Computed values

With PBE+D3(BJ), we obtain for rhombohedral AlBiO3 (11-20) (8.1 Å thick film) (remark: doubtful: it includes the strain energy of another functional's geometry) a surface energy of 1.49 J/m².
With DFT-r2SCAN, we obtain for HfZrCl8 (space group P2) (remark: doubtful) a hole mass (harmonic mean over directions) of 1.986 m_e.
With RPBE+D3, we obtain for a sheet of Ge2SiP3 (space group Cm) (1 layer) an electron affinity of 3.79 eV.
Calculations on the (110) surface of HfTiRuCu (space group P4mm) (4.4 Å film) with DFT-PBEsol yield a work function of 4.13 eV.
With DFT-r2SCAN, we obtain for Cu3Sn (0001) (space group P63/mmc, #194) (6.3 Å thick film) (remark: doubtful: the k-mesh, or the interpolation on it, may be too coarse) a work function of 4.68 eV.
With DFT-r2SCAN, we obtain for the (110) surface of Pb2TeS (space group P4/mmm) (6.3 Å film) an ionization energy of 4.46 eV.
Experiment gives undoped GeS (phase not stated) a band gap of 1.65 eV (direct). With optB88-vdW, we obtain for V_S[0] in germanium(II) sulfide (space group R3m, #160) (32-atom supercell) a calculated widest gap near the Fermi level of 0.418 eV and a calculated gap between filled and empty levels of 0.418 eV.
Calculations on ordered Ge0.25Si0.75 (001) (space group C2/m, #12) (H-passivated thin film, t = 13.4 Å) with PET-MAD-S 1.6 (machine-learned potential) yield a surface energy relative to the bulk and H2 molecules of 0.599 J/m².
Calculations on the (010) surface of Co2Si (space group Pnma) (3.7 Å film) with DFT-PBE yield a surface energy of 2.12 J/m².
With DFT (LDA), we obtain for V_P[0] (next to 1 Al and 3 Ga) in Al3As4Ga3P2 (space group P3m1, #156) (36-atom supercell) (remark: doubtful) a net spin moment of the cell of 0.424 μB and a largest spin moment on one atom of 0.083 μB.
With SevenNet-l3i5 (machine-learned potential), we obtain for Ge2NiPd (100) (space group Pmn21, #31) (5.3 Å thick film) a surface energy of 0.99 J/m².
As measured, WS2 (R3m) has an ionisation energy of 5.74 eV (film, 1 layer). With HSE06@PBE, we obtain for a freestanding sheet of tungsten(IV) sulfide (space group P63/mmc, #194) (N = 2 layers) an ionization energy of 5.48 eV.
Experiment gives bulk GaN (wurtzite, P63mc) a band gap of 3.42 eV. With DFT (LDA), we obtain for wurtzite gallium mononitride (10-10) (space group P63mc, #186) (11.0 Å thick film) a calculated band gap of 1.72 eV.
With PET-MAD-S 1.6 (machine-learned potential), we obtain for F2LuSe2Y (space group R-3m, #166) a shear modulus (Hill average) of 34.77 GPa, a Young's modulus (Hill average) of 90.05 GPa, an elastic constant C11 of 136.8 GPa, an elastic constant C12 of 44.87 GPa, an elastic constant C13 of 31.80 GPa and an elastic constant C33 of 169.0 GPa.
Calculations on Sb substituting for Se (site 2 of 2) in a sheet of Al6Te2SSe3 (1 in 9) with DFT-PBE (remark: doubtful: it includes the strain energy of another functional's geometry) yield a substitution energy of 2.33 eV.
With MACE-MPA-0 (machine-learned potential), we obtain for Ru5Rh2 (space group C2/m) a formation energy of 0.08 eV per atom.
With PET-OMat-S (machine-learned potential), we obtain for W4Al4Bi3Sb (space group Imm2) a formation energy of 0.41 eV per atom.
Calculations on Ge_Si[0] (site 2 of 5) in Ge2Si5 (space group C2/m, #12) (42-atom supercell) with DFT-PBEsol yield a mean outward shift of the defect site's first shell of neighbours of 0.039 Å and a largest shift of a host atom of 0.040 Å.
Calculations on 2H-germanium carbide (10-10) (H-passivated thin film, t = 11.3 Å) with HSE06@PBE yield a calculated smallest direct gap of 3.473 eV.
With PET-OMat-S (machine-learned potential), we obtain for MnFe6 (space group C2/m) a volume of 11.3 Å³ per atom.
With revPBE+D3(BJ), we obtain for rock-salt indium mononitride (001) (11.6 Å thick film) (remark: doubtful) a density of states within about 0.2 eV of the Fermi level of 0.065 states/eV per atom.
Calculations on AlAsGaIn2N3 (space group Pm, #6) with DFT-PBE yield a calculated band gap of 0.00 eV.
As measured, BN (hexagonal (layered), P63/mmc) has a smallest direct gap of 6.42 eV (film, 300 K, photocurrent excitation spectroscopy). Calculations on boron nitride (space group P-6m2, #187) with WC yield a calculated smallest direct gap of 4.368 eV.
With DFT-PBE, we obtain for C2PdRb2 (11-20) (space group P-3m1, #164) (10.7 Å thick film) an electron affinity of 1.28 eV.
When HfS2 (hexagonal, P-3m1) is measured, the density is 6 g/cm³. With DFT-PBEsol, we obtain for HfS2 (space group Pca21) a density of 7.017 g/cm³, a mean distance to the nearest neighbour of 2.505 Å, a lattice constant a of 6.321 Å, a lattice constant b of 5.978 Å, a lattice constant c of 6.077 Å and a mean distance from Hf to its 7 nearest neighbours of 2.587 Å.
Calculations on FeCoAs2 (space group Pmn21) with DFT-PBEsol yield a volume of 12.9 Å³ per atom.
Calculations on HfSe8Sn2Zr (space group C2, #5) with PET-OMat-S+D3(BJ) (machine-learned potential) yield a shear modulus (Hill average) of 9.19 GPa, a Young's modulus (Hill average) of 23.83 GPa, a highest zone-centre vibration of the computed cell of 273.6 cm⁻¹ and an energy of mixing from ZrSnSe4 and HfSnSe4 in the I-4 structure of -0.004 meV/atom.
Calculations on Sn substituting for Al (site 3 of 3) in Ga5Al3Se8 (space group P3m1) (1 in 9) with PBE+D3(BJ) yield a lattice constant a of 3.773 Å, a lattice constant c of 32.08 Å, a mean distance from the doped site to its 4 nearest neighbours of 2.700 Å and a change in volume per atom of 0.463 %.
Calculations on HfN3TiZr (space group Imm2, #44) with DFT-PBE yield a density of states within about 0.4 eV of the Fermi level of 0.385 states/eV per atom.
Calculations on Bi_Sb[0] (site 1 of 2) in Bi2Sb2Se3Te3 (space group Cm, #8) (30-atom supercell, elemental reference states) with PET-OMat-S+D3(BJ) (machine-learned potential) yield a formation energy of -0.26 eV.
Calculations on a neutral Si-on-C antisite in Ge2SiC (space group P-4m2) (32-atom cell) with WC yield a density of states within about 0.4 eV of the Fermi level of 0.062 states/eV per atom.
Calculations on V_O[0] (site 2 of 2) in silicon(IV) oxide (space group P213, #198) (silicon-rich, 24 atoms/cell) with DFT-r2SCAN yield a formation energy of 1.09 eV.